Calculated properties

ZrSSe (P63mc) by RPA@r2SCAN => total energy with respect to the P3m1 structure 2.13 meV per atom
CoRh2Mo3 (P-6m2, no. 187) by r2SCAN => wavenumber of the lowest-lying optical phonon at the Brillouin zone centre (negative if imaginary) 66.17 1/cm
OsKCsO4 (I-4, no. 82) by PBEsol => elastic stiffness constant C33 20.00 GPa, elastic stiffness constant C44 2.54 GPa, ν_VRH 0.383, polycrystalline P-wave velocity 2.293 km/s, transverse acoustic velocity vT in polycrystalline form 0.999 km/s, elastic-constant Debye temperature TD 114.6 K
NiSrGeN (P4/nmm, no. 129) by PBEsol+DMFT => highest long-lived on-site d-electron moment in the paramagnetic (PM) phase 0.000 μ_B, largest instantaneous d-shell magnetic moment 0.681 μ_B, quasiparticle mass renormalization 1.017
Pt2MnMg (Pmmm, no. 47) by PBEsol+SOC => magnetic moment 0.00 μB per atom
IrCdF6 (R-3, no. 148) by r2SCAN => volume 14.0 Å³ per atom
Ga3Os (P42/mnm, no. 136), +2.4% biaxial strain parallel to (001) by r2SCAN => perpendicular strain ε⊥ along the (001) normal -2.556 %
Pb4MgSe5 (R3m, no. 160) by r2SCAN => volume 35.6 Å³ per atom
AlNi4Sc (Cmmm, no. 65) by r2SCAN => density ρ 6.531 g/cm^3, average nearest-neighbor distance 2.437 Å, lattice parameter a 4.804 Å, b-axis length 8.163 Å, lattice parameter c 3.977 Å, average nearest-neighbor distance at the 8-coordinate Al site 2.397 Å
MgYPdAg (F-43m) by r2SCAN => lattice parameter a 6.842 Å, density ρ 6.793 g/cm^3, average nearest-neighbor distance 2.962 Å
CaFeCoP2 (I-4m2) by rMS-RPBEl (remark: doubtful: it relaxed to a cell whose proportions differ from the given one's by over 8%) => average DOS within approximately ±0.2 eV of the Fermi level 0.397 states/eV per atom
1T-NbTe2 (P-3m1) by rVV10 => wavenumber of the lowest-lying optical phonon at the Brillouin zone centre (negative if imaginary) 102.5 1/cm
AuCuLaGe2 (F222, no. 22) by r2SCAN => average DOS within approximately ±0.4 eV of the Fermi level 0.261 states/eV per atom
CsBeAs (P-6m2) by HSE06 => calculated direct band gap 1.620 eV
Pd6ZrSc (P4/mmm, no. 123) by r2SCAN+SOC => E_f -0.89 eV per atom
Y2ScCu3 (P4/mmm) by PET-OMAD-S (machine-learned potential) => E_f -0.24 eV per atom
CuRh3 (P4/mmm, no. 123) by HSE03 (remark: doubtful) => mean Fermi speed 5.227 10⁵ m/s
Hg3CdS3Te (R3m, no. 160) by r2SCAN => maximum zone-centre vibrational frequency of the computational cell 255.4 1/cm
Mg5Cd2Se7 (R3m, no. 160) by LDA => calculated direct band gap 1.390 eV
MoHf2 (I4/mmm, no. 139) by r2SCAN => average DOS within approximately ±0.2 eV of the Fermi level 1.264 states/eV per atom, mean Fermi speed 3.605 10⁵ m/s, polarization-averaged intraband plasma energy 5.292 eV, intraband plasma frequency ωp (E ∥ ab) 5.559 eV, c-axis unscreened plasma energy 4.712 eV, directionally averaged resistivity–mean free path product 7.518 10⁻¹⁶ Ω m²
Al2In2PSb2As (Pmm2, no. 25) by r2SCAN => volume 28.0 Å³ per atom
Mg4Te3S (P-43m) by PET-MAD-S 1.6 (machine-learned potential) => transverse acoustic velocity vT in polycrystalline form 2.093 km/s, elastic-constant Debye temperature TD 223.5 K
MoHfS3Te (P3m1, no. 156), under 2 GPa by LDA => average DOS within approximately ±0.2 eV of the Fermi level 0.639 states/eV per atom
AgBa2P (R-3m, no. 166) by HSE06 => volume 39.6 Å³ per atom
PtTi3Se8 (P-3m1, no. 164) by BEEF-vdW (remark: doubtful: it relaxed to a cell whose proportions differ from the given one's by over 8%) => average DOS within approximately ±0.4 eV of the Fermi level 0.373 states/eV per atom
Hg2MgTe3 (I-4m2, no. 119) by PBEsol => GH 12.96 GPa, VRH-averaged elastic modulus E 35.07 GPa, elastic stiffness constant C11 62.57 GPa, elastic stiffness constant C12 23.50 GPa, elastic stiffness constant C13 34.17 GPa, elastic stiffness constant C33 48.25 GPa
ZrHf3 (Pmm2, no. 25) by r2SCAN => E_f 0.00 eV per atom
KI2 (C2/m) by HSE06 => volume 50.6 Å³ per atom
BeNaP (P-6m2, no. 187) by LDA => elastic-constant Debye temperature TD 541.3 K
NiBa (P63/mmc, no. 194) by PBEsol (remark: doubtful) => mean Fermi speed 2.334 10⁵ m/s
Y2ScInN4 (P4/mmm), -0.5% biaxial strain in the (001) plane by HSE06 => calculated direct band gap 0.993 eV, strain energy per atom 0.878 meV per atom, average of the two in-plane principal stresses (tension taken as positive) -1.931 GPa
ZnCN2 (I-42d), -1.5% uniaxial strain along [110] by HSE06 => volume 13.3 Å³ per atom [experiment: unstrained ZnCN2 (I-42d): volume 13.16 Å³/atom (293 K, diffraction)]